Computed values

formula  symmetry  case  method  calculated least direct gap [eV]  expt.
SrSeO4  P21/c  -  r2SCAN+rVV10  4.68  -
ThOS  P4/nmm  on the r2SCAN structure  PBEsol-1/2  2.70  optical gap 2.22 eV (at an unstated temperature, by optical absorption, on a single crystal)
Ba3ClInS4  I4/mcm  based on the r²SCAN-rVV10 crystal structure  G0W0@r2SCAN  4.66  -
marcasite-type OsP2  Pnnm  on the r2SCAN structure  an optimally tuned hybrid with spin-orbit coupling  1.27  -